Calculated properties

Q: What does HSE06 give for ordered Cd$_{0.5}$Zn$_{0.5}$O [P$\bar{4}$m2]?
A: The computed bandgap energy is 1.4 eV.

Task: estimate the PBEsol result for a 2D form of MoO$_{3}$.
Answer: conduction band minimum below the vacuum level 6.8 eV

Q: What does PBE give for a 2D form of Ge$_{2}$Bi$_{3}$SbTe$_{8}$ (biaxially strained in plane by +1.5%)?
A: The computed minimum vertical band gap is 1.016 eV.

Task: estimate the PBE result for PtK$_{2}$C$_{2}$ [P$\bar{3}$m1] (sheared by +1.8% between the [11$\bar{2}$0] and [1$\bar{1}$00] axes).
Answer: nearest-neighbor distance averaged over all atoms 2.123 Å, minimum first-shell distance around Pt 1.972 Å and maximum distance from Pt to its first-shell neighbors 1.972 Å

Q: What does PBE give for Fe2GaSb [P21] (-1.6% biaxial strain in the (001) plane)?
A: The computed bandgap energy is 0.0 eV.

Task: estimate the PBEsol result for Sn$_{2}$PtSc [P4/mmm].
Answer: ρ 10.15 g/cm3, nearest-neighbor distance averaged over all atoms 2.989 Å, cell length a 4.382 Å, c lattice constant 4.068 Å and mean bond length between the Sc site and its 12 nearest neighbours 3.026 Å

Task: estimate the PBEsol result for PbCdSc$_{4}$ [P$\bar{6}$m2] (+2% uniaxial strain parallel to [1$\bar{1}$00]).
Answer: volume per atom 23 Å³ per atom

Task: estimate the MACE-MPA-0+D3(BJ) (machine-learned potential) result for In3GaSe3S [P3m1].
Answer: volume per atom 28 Å³ per atom

Q: What does PBEsol give for Sn$_{2}$CuAg [P3m1] (remark: doubtful)?
A: The c lattice constant is 15.86 Å.

Task: estimate the r²SCAN result for NiPdTi$_{2}$Si$_{4}$ [Pm] (at p = 3 GPa).
Answer: computed bandgap energy 0.0 eV

Task: estimate the PBEsol result for TaSrSbO$_{6}$ [F$\bar{4}$3m] (constrained to the CaTaSbO$_{6}$ lattice).
Answer: computed minimum vertical band gap 3.178 eV

Task: estimate the LDA result for CdZn4Te5 [I-4m2].
Answer: volume per atom 28 Å³ per atom

Task: estimate the PBE+D3(BJ) result for Ga$_{4}$Te$_{2}$SeS [Pm] (remark: doubtful).
Answer: mean high-frequency relative permittivity 9.029 and mean long-wavelength refractive index 3.005

Q: What does MACE-MPA-0 (machine-learned potential) give for NbSiC$_{2}$ [P6$_{3}$mc]?
A: The K$_{0}$ is 162 GPa.

Q: What does LDA give for Fe2Co4InAl [R-3m] (+1.2% biaxial strain in the (0001) plane)?
A: The maximum spin magnetic moment on a single atom is 2.876 μB.

Q: What does SevenNet-l3i5 (machine-learned potential) give for Ta5NbN6 [P-62m]?
A: The ΔH$_{f}$ is -1.2 eV per atom.

Task: estimate the PBE0 result for In$_{2}$Cu$_{2}$SeS$_{3}$ [C2].
Answer: computed minimum vertical band gap 1.746 eV
As measured, CuInSe0.5S1.5 (alloy, I-42d) has a band gap of 1.33 eV (film, 295 K, optical transmission).

Task: estimate the PBEsol result for GaAl3N4 [P3m1] (-0.5% biaxial strain in the (0001) plane).
Answer: cell length a 3.114 Å, c lattice constant 10.11 Å, ρ 4.043 g/cm3, nearest-neighbor distance averaged over all atoms 1.897 Å, minimum first-shell distance around Al 1.891 Å and maximum distance from Al to its first-shell neighbors 1.900 Å

Q: What does LAK give for ZrSe [P6$_{3}$/mmc] (constrained to the ZrTe lattice) (remark: doubtful)?
A: The avg. Fermi velocity v$_{F}$ is 3.070 10⁵ m/s.

Task: estimate the PBE result for WHfO$_{5}$ [I4mm] (at p = 3 GPa).
Answer: ΔV/V$_{0}$ -2.342 %

Q: What does PBE+D3 give for ordered In0.5Ga0.25Al0.25Sb [I-4]?
A: The conduction-band effective mass is 0.02 m_e.

Task: estimate the PBEsol result for MoTi$_{3}$Si$_{8}$ [C222] ((001) biaxial strain, ε = +1%).
Answer: maximum distance from Si to its first-shell neighbors 3.205 Å and strain component in the direction normal to (001) -0.328 %

Q: What does WC give for CuNi [Pm$\bar{3}$m]?
A: The computed bandgap energy is 0.0 eV.

Q: What does AM05 give for NbTiN$_{2}$ [C2/m] (+0.75% uniaxial strain parallel to [010])?
A: The volume per atom is 10 Å³ per atom.